Q: What does PBEsol+DMFT give for Cs₂NiTeO₆ [P3̄m1, No. 164] (at 4 GPa)?
A: The largest screened d-shell local moment in the paramagnetic phase is 0.018 μB and the max. instantaneous d moment is 1.176 μB.

Q: What does MACE-MPA-0 (machine-learned potential) give for VAu₃ intermetallic [I4/mmm, No. 139] (remark: not the ground state)?
A: The polycrystalline shear modulus in the Voigt-Reuss-Hill approximation is 37.53 GPa, the Hill Young's modulus E_H is 103.2 GPa, the C11 is 167.7 GPa, the C12 is 112.1 GPa, the C13 is 126.2 GPa and the C33 is 169.6 GPa.

Q: What does GGA-PBEsol give for La₄Ni₄Ge₂AsP [Imm2, No. 44] (+2.4% uniaxial strain along [010])?
A: The V/N is 20.1 Å^3/atom.

Task: estimate the r2SCAN+D3(BJ) result for AgH₄WNSe₄ [I4̄, No. 82].
Answer: hole effective mass (harmonic mean over directions) 1.051 mₑ and median photon energy of the optical transitions 3.986 eV

Task: estimate the GGA-PBEsol result for Zr₂IrAu intermetallic [Pmc2₁, No. 26] (on the lattice of Zr2NiAu).
Answer: electronic density of states near the Fermi level (within about 0.2 eV) 0.610 states/eV per atom

Q: What does MACE-MPA-0 (machine-learned potential) give for Na2ScCoO4 [P2/m] (remark: without LO-TO splitting)?
A: The maximum zone-center phonon frequency (no LO-TO splitting) is 532 cm^-1.

Task: estimate the GGA-PBEsol result for KMoOsO₆ (potassium molybdenum osmium oxide) [P3̄1c, No. 163].
Answer: electronic density of states near the Fermi level (within about 0.4 eV) 0.498 states/eV per atom, spin polarization near the Fermi level 3.05 % and maximum site-projected spin moment 0.857 μB

Q: What does PET-OMat-S (machine-learned potential) give for FeCo₁₀Ni intermetallic [Pmm2, No. 25] (at 15 GPa)?
A: The V/N is 9.7 Å^3/atom.

Q: What does PBEsol+DMFT give for TiCo₄Ir₃ intermetallic [I4/mmm, No. 139] (at 9 GPa)?
A: The largest screened d-shell local moment in the paramagnetic phase is 0.753 μB, the max. instantaneous d moment is 1.598 μB and the quasiparticle mass enhancement is 1.975.

Q: What does r2SCAN+rVV10 give for HgSnS2 [Amm2]?
A: The electronic density of states near the Fermi level (within about 0.2 eV) is 0.364 states/eV per atom and the Fermi velocity averaged over the Fermi surface is 7.188 10⁵ m/s.

Q: What does r2SCAN-L give for Mn3Fe3Ga2 [Pmmm]?
A: The electronic density of states near the Fermi level (within about 0.2 eV) is 0.760 states/eV per atom, the spin polarization near the Fermi level is 4.10 % and the maximum site-projected spin moment is 2.280 μB.

Task: estimate the PBEsol+DMFT result for VSi₂ (vanadium silicide) [Fm3̄m, No. 225].
Answer: largest screened d-shell local moment in the paramagnetic phase 1.060 μB, max. instantaneous d moment 2.136 μB and quasiparticle mass enhancement 1.841

Q: What does HSE give for Sn₂NbPbO₆ (tin niobium lead oxide) [P4mm, No. 99] (on the lattice of Sn2TiPbO6)?
A: The electronic density of states near the Fermi level (within about 0.2 eV) is 0.108 states/eV per atom.

Task: estimate the rev-vdW-DF2 result for Sb8Se5STe6 [Cm] (-1.5% uniaxial strain along [100]).
Answer: computed smallest direct gap 0.160 eV

Task: estimate the rev-vdW-DF2 result for Mg₂N (magnesium nitride) [R3̄m, No. 166].
Answer: ΔE_f -0.52 eV/atom

In experiments on CoFe0.5Al0.5 (Pm-3m), the ordered moment is 2.68 μB (film, 10 nm, for Fe, 300 K, XMCD sum rules).
Task: estimate the AM05 result for Co₂FeAl intermetallic [Fm3̄m, No. 225].
Answer: electronic density of states near the Fermi level (within about 0.2 eV) 0.309 states/eV per atom, Fermi velocity averaged over the Fermi surface 5.563 10⁵ m/s, spin polarization near the Fermi level 42.33 % and maximum site-projected spin moment 2.678 μB

Task: estimate the HISS+SOC result for ZrIr₂Co intermetallic [P4/mmm, No. 123] (-1.2% biaxial strain in the (100) plane).
Answer: V/N 14.4 Å^3/atom

Task: estimate the GGA-PBEsol result for Ni₇AuIn₄ intermetallic [P6̄m2, No. 187].
Answer: ΔE_f -0.01 eV/atom

Q: What does DFT-LDA give for Mn₃Co₄Si (manganese cobalt silicide) [I4/mmm, No. 139]?
A: The V/N is 10.6 Å^3/atom.

Task: estimate the GFN1-xTB (tight binding) result for CdPb₄Te₅ (cadmium lead telluride) [I4/mmm, No. 139].
Answer: V/N 30.0 Å^3/atom

Task: estimate the HSE result for RhFeNi₂O₆ (rhodium iron nickel oxide) [R3, No. 146] (R3 order with 100% unlike pairs) (remark: doubtful: the run may have ended in a false, metastable or unconverged electronic or spin state).
Answer: maximum site-projected spin moment 4.094 μB

Q: What does GGA-PBEsol give for PbTiGeO₅ [C2/c, No. 15]?
A: The V/N is 12.9 Å^3/atom.

Q: What does r²SCAN give for NiIn5 [I4/mcm] (+1.5% biaxial strain in the (001) plane)?
A: The a-axis length is 7.127 Å, the c-axis lattice parameter is 10.69 Å, the crystallographic density D_x is 7.739 g cm⁻³, the mean nearest-neighbour distance is 2.842 Å, the shortest Ni nearest-neighbour distance is 2.673 Å and the longest Ni–X distance (X = first-shell neighbor) is 2.926 Å.

Q: What does GGA-PBEsol give for Hf₂SnSiO₈ [P2/m, No. 10]?
A: The ΔE_f is -2.86 eV/atom.